Computed values

crystal, space group, observed, theory, remark, result
Zn5S2Se2Te, Imm2, -, PBEsol, doubtful, average electronic part of the relative permittivity 7.331; directionally averaged long-wavelength refractive index 2.708
zinc-blende aluminium phosphide, -, "electronic permittivity 7.54, refractive index 3 (zincblende, 300 K)", r2SCAN, -, average electronic part of the relative permittivity 7.325; directionally averaged long-wavelength refractive index 2.707; Δn (ne − no) 0.000
Mg3ZnCd2S3Se3, P31m, -, PBEsol, -, average electronic part of the relative permittivity 5.575; directionally averaged long-wavelength refractive index 2.361
LaYScAlO6, R3, -, PBE, -, average electronic part of the relative permittivity 4.644; directionally averaged long-wavelength refractive index 2.155; Δn (ne − no) -0.097
spinel cadmium gallate, Fd-3m, -, PBEsol, -, average electronic part of the relative permittivity 4.598; directionally averaged long-wavelength refractive index 2.144; Δn (ne − no) 0.000
scandium tantalate (ScTaO4), Cmmm, -, PBEsol, -, average electronic part of the relative permittivity 5.354; directionally averaged long-wavelength refractive index 2.314
YSc2InN4, I-4m2, -, PBEsol, doubtful, average electronic part of the relative permittivity 10.67; directionally averaged long-wavelength refractive index 3.267
Si2GeO6, C2, -, PBEsol, -, average electronic part of the relative permittivity 2.676; directionally averaged long-wavelength refractive index 1.636
sodium selenate (Na2SeO4), Fddd, "refractive index 1.534 (powder, at 589 nm, greatest principal value, grain immersion)", PBEsol, -, average electronic part of the relative permittivity 2.516; directionally averaged long-wavelength refractive index 1.586
InAlSeTe, Pm, -, PBE+D3(BJ), doubtful, average electronic part of the relative permittivity 8.634; directionally averaged long-wavelength refractive index 2.938
NaLi3F4, Pm-3m, -, r2SCAN, -, average electronic part of the relative permittivity 1.931; directionally averaged long-wavelength refractive index 1.389; Δn (ne − no) 0.000
Mg2STe, Pmn21, -, PBEsol, -, average electronic part of the relative permittivity 5.136; directionally averaged long-wavelength refractive index 2.266
InGa2Al3P6, Cm, -, PBEsol, -, average electronic part of the relative permittivity 9.440
SnGeSi2O8, Immm, -, PBEsol, -, average electronic part of the relative permittivity 3.995
Na3LiBr3Cl, R3m, -, PBE, -, average electronic part of the relative permittivity 2.346; directionally averaged long-wavelength refractive index 1.532; Δn (ne − no) -0.001
YScTaNbO8, P2, -, PBEsol, -, average electronic part of the relative permittivity 5.086; directionally averaged long-wavelength refractive index 2.255
antifluorite Li2S, Fm-3m, -, PBE, -, average electronic part of the relative permittivity 3.851; directionally averaged long-wavelength refractive index 1.962; Δn (ne − no) 0.000
Pb2HfTiO6, I4mm, -, PBE, -, average electronic part of the relative permittivity 6.587; directionally averaged long-wavelength refractive index 2.567; Δn (ne − no) -0.067
PbSbAsO6, P312, -, PBE, -, average electronic part of the relative permittivity 4.524; directionally averaged long-wavelength refractive index 2.127
Li3AlGa2O6, C2/m, -, PBEsol, -, average electronic part of the relative permittivity 3.527; directionally averaged long-wavelength refractive index 1.878
Cd2TiSnO6, R3, -, PBEsol, -, average electronic part of the relative permittivity 5.424; directionally averaged long-wavelength refractive index 2.329; Δn (ne − no) -0.139
BaLi2GeSe4, I-42m, -, PBEsol, doubtful, average electronic part of the relative permittivity 6.061; directionally averaged long-wavelength refractive index 2.462
Rb2KScH6, Fm-3m, -, PBE, -, average electronic part of the relative permittivity 3.005
Mg3ZnO4, Pm-3m, -, PBE, -, average electronic part of the relative permittivity 3.725; directionally averaged long-wavelength refractive index 1.930; Δn (ne − no) 0.000